DFT results

Experimentally, SnNb2O6 (C2/c) has a band gap of 2.4 eV.
Q: What does SCAN give for SnNb2O6 (#15)?
A: The computed band gap is 1.99 eV.